HISS gives Cd₃AsCl₂Br (Pm) a calculated largest energy gap near the Fermi level of 2.006 eV and a calculated gap between the highest occupied and lowest unoccupied levels of 2.006 eV.
mTASK predicts that K₂PbCr₂O₈ (R3̄m) has a calculated largest energy gap near the Fermi level of 3.059 eV and a calculated gap between the highest occupied and lowest unoccupied levels of 3.059 eV.
DD-RSH-CAM gives a Cr-for-vanadium substitution in Li₃VOF₅ (P1) (1 in every 4 substituted) (remark: doubtful) a calculated largest energy gap near the Fermi level of 7.901 eV.
r2SCAN meta-GGA gives a neutral P vacancy in Ba₂PI (R3̄m) (periodic cell with 28 atoms) a calculated largest energy gap near the Fermi level of 1.113 eV and a calculated gap between the highest occupied and lowest unoccupied levels of 0.000 eV.
DFT-LDA gives La substituting for Mo in 2H-MoTe2 (P63/mmc) (1 in 8) (remark: doubtful: the moment doesn't fit the electron count, so bands are partly filled on this k-mesh) a calculated largest energy gap near the Fermi level of 0.235 eV and a calculated gap between the highest occupied and lowest unoccupied levels of 0.000 eV. In the lab, undoped MoTe2 (2H, P63/mmc) shows a band gap of 0.88 eV (300 K, infrared measurement at ambient conditions).
HSE06 hybrid DFT gives zincblende ZnS a calculated largest energy gap near the Fermi level of 3.451 eV and a calculated gap between the highest occupied and lowest unoccupied levels of 3.451 eV. In experiments on it, the band gap is 3.54 eV (sphalerite, 298 K).
TASK gives a Cd-for-Tl substitution (12-fold site) in AgTl₃Te₂ (P2₁/c) (1 in every 12 substituted) a calculated largest energy gap near the Fermi level of 0.943 eV and a calculated gap between the highest occupied and lowest unoccupied levels of 0.000 eV.
PBEsol+SOC gives HgO (P3221) a calculated largest energy gap near the Fermi level of 1.408 eV and a calculated gap between the highest occupied and lowest unoccupied levels of 1.408 eV. Experiment gives HgO (Pnma) a band gap of 2.2 eV (at an unstated temperature).
r2SCAN meta-GGA gives a neutral H interstitial in InCrGaF6 (C2) (27-atom cell) a calculated largest energy gap near the Fermi level of 0.715 eV and a calculated gap between the highest occupied and lowest unoccupied levels of 0.715 eV.
HSE06 hybrid DFT gives a neutral Cu-on-Ga antisite in CuGaSnSe4 (I-4) (35-atom cell) a calculated largest energy gap near the Fermi level of 1.151 eV and a calculated gap between the highest occupied and lowest unoccupied levels of 0.000 eV. In experiments on undoped CuGaSnSe4 (tetragonal), the band gap is 1.42 eV.
GW (G₀W₀@r²SCAN) gives Se substituting for Br in YClBr2 (C2/m) (1 in 16) (remark: doubtful) a calculated largest energy gap near the Fermi level of 3.120 eV.
HSEsol gives an Ag-for-Hg substitution (next to 1 Cl and 1 P) in Hg₂PCl₂ (C2/m) (1 in every 12 substituted) a calculated largest energy gap near the Fermi level of 1.303 eV, a calculated gap between the highest occupied and lowest unoccupied levels of 0.837 eV, a net spin magnetic moment per cell of 1 Bohr magnetons and a maximum site-projected spin moment of 0.306 Bohr magnetons.
HSE06 hybrid DFT gives Mo substituting for Pb in rock-salt PbSe (Fm-3m) (1 in 16) (remark: doubtful: the moment doesn't fit the electron count, so bands are partly filled on this k-mesh) a calculated largest energy gap near the Fermi level of 0.526 eV, a calculated gap between the highest occupied and lowest unoccupied levels of 0.000 eV, a net spin magnetic moment per cell of 3 Bohr magnetons and a maximum site-projected spin moment of 2.427 Bohr magnetons. In the lab, undoped PbSe (Fm-3m) shows a band gap of 0.27 eV (powder, diffuse reflectance).
r2SCAN meta-GGA gives a neutral Al vacancy (site 1 of 3) in ordered In₀.₂₅Ga₀.₃₇₅Al₀.₃₇₅Sb (P1) (periodic cell with 32 atoms) a calculated largest energy gap near the Fermi level of 0.210 eV and a calculated gap between the highest occupied and lowest unoccupied levels of 0.000 eV.
r²SCAN+D4 gives O substituting for F in Hg3S2F2 (I213) (6.25% O) a calculated largest energy gap near the Fermi level of 1.552 eV and a calculated gap between the highest occupied and lowest unoccupied levels of 0.000 eV.
RS-DDH gives a neutral Cs vacancy (8-fold site) in Cs3AgF4 (Immm) (32-atom cell) a calculated largest energy gap near the Fermi level of 3.551 eV, a calculated gap between the highest occupied and lowest unoccupied levels of 0.517 eV, a net spin magnetic moment per cell of 1 Bohr magnetons and a maximum site-projected spin moment of 0.316 Bohr magnetons.
HSE06 hybrid DFT gives a neutral Al vacancy (site 1 of 2) in GaAl6As7 (R3) (56-atom cell) a calculated largest energy gap near the Fermi level of 1.105 eV, a calculated gap between the highest occupied and lowest unoccupied levels of 0.625 eV, a net spin magnetic moment per cell of 3 Bohr magnetons and a maximum site-projected spin moment of 0.340 Bohr magnetons.
DD-r²SCANH gives palmierite-type Ba₃Nb₂O₈ (R3̄m) a calculated largest energy gap near the Fermi level of 7.525 eV and a calculated gap between the highest occupied and lowest unoccupied levels of 7.525 eV.
HLE17 gives a Br-for-O substitution in LiNbO3-type ZnSnO₃ (1 in every 24 substituted) a calculated largest energy gap near the Fermi level of 1.584 eV and a calculated gap between the highest occupied and lowest unoccupied levels of 0.000 eV. In the lab, undoped ZnSnO3 (R3c) shows a band gap of 3.4 eV.
r2SCAN meta-GGA gives Hg substituting for Cd in CdZnSi2P4 (I-4) (1 in 5) a calculated largest energy gap near the Fermi level of 1.733 eV and a calculated gap between the highest occupied and lowest unoccupied levels of 1.733 eV.
HISS predicts that an I-for-Br substitution in WCl₃Br (C2/m) (1 in every 6 substituted) (remark: doubtful) has a calculated largest energy gap near the Fermi level of 1.369 eV.
HSE06 hybrid DFT predicts that Cd substituting for Ag in Ag2HgO4 (I41/a) (1 in 8) has a calculated largest energy gap near the Fermi level of 1.128 eV, a calculated gap between the highest occupied and lowest unoccupied levels of 1.128 eV, a net spin magnetic moment per cell of 1 Bohr magnetons and a maximum site-projected spin moment of 0.224 Bohr magnetons.
HSE06 hybrid DFT gives a Fe-for-Cu substitution in SrCu₄Sn (F4̄3m) (1 in every 16 substituted) a calculated largest energy gap near the Fermi level of 0.232 eV, a calculated gap between the highest occupied and lowest unoccupied levels of 0.232 eV, a net spin magnetic moment per cell of 3 Bohr magnetons and a maximum site-projected spin moment of 2.924 Bohr magnetons.
DD-r²SCANH predicts that an Ir-for-vanadium substitution in LuVO₄ (C2/c) (1 in every 4 substituted) has a calculated largest energy gap near the Fermi level of 2.319 eV, a calculated gap between the highest occupied and lowest unoccupied levels of 2.319 eV, a net spin magnetic moment per cell of 2 Bohr magnetons and a maximum site-projected spin moment of 1.176 Bohr magnetons. In the lab, undoped LuVO4 (I41/amd) shows a band gap of 3.76 eV (optical absorption).
HSE06 hybrid DFT gives a neutral Te vacancy (site 1 of 3) in Pb₆S₂SeTe₃ (C2) (periodic cell with 36 atoms) a calculated largest energy gap near the Fermi level of 0.596 eV and a calculated gap between the highest occupied and lowest unoccupied levels of 0.596 eV.
HSE06+D3(BJ) gives a Si-for-P substitution (next to 3 P) in P₂Se (P2₁/m) (1 in every 16 substituted) a calculated largest energy gap near the Fermi level of 0.416 eV and a calculated gap between the highest occupied and lowest unoccupied levels of 0.000 eV.
HSE06 hybrid DFT predicts that a Pt-for-W substitution in alpha-WO₃ (P4/ncc) (1 in every 8 substituted) (remark: doubtful: the cells may differ in a second way, such as a distortion that only some of them made, so their differences needn't come from the stated change) has a calculated largest energy gap near the Fermi level of 0.970 eV and a calculated gap between the highest occupied and lowest unoccupied levels of 0.970 eV. In the lab, undoped WO3 (phase not stated) shows a band gap of 2.6 eV (direct).
r2SCAN meta-GGA gives a P-for-Si substitution in Ni₂SiO₄ (Fd3̄m) (1 in every 8 substituted) a calculated largest energy gap near the Fermi level of 2.162 eV and a calculated gap between the highest occupied and lowest unoccupied levels of 0.000 eV.
HSE06 hybrid DFT predicts that Ag8Hg4Sn4S11ClSe4 (Cm) has a calculated largest energy gap near the Fermi level of 0.685 eV and a calculated gap between the highest occupied and lowest unoccupied levels of 0.000 eV.
DFT-LDA predicts that the neutral Ge self-interstitial in Ge₅Si₇ (P4̄m2) (periodic cell with 48 atoms) has a calculated largest energy gap near the Fermi level of 0.239 eV and a calculated gap between the highest occupied and lowest unoccupied levels of 0.000 eV.
HSE06 hybrid DFT predicts that CsRbY2Se4 (P-6m2) has a calculated largest energy gap near the Fermi level of 2.789 eV and a calculated gap between the highest occupied and lowest unoccupied levels of 2.789 eV.
GGA-PBEsol gives a Ru-for-Bi substitution in monoclinic Ba₂BiTaO₆ (1 in every 4 substituted) (remark: doubtful) a calculated largest energy gap near the Fermi level of 0.619 eV. Experiment gives Ba2BiTaO6 (R-3) a band gap of 3.2 eV (film, 40 nm, optical absorption).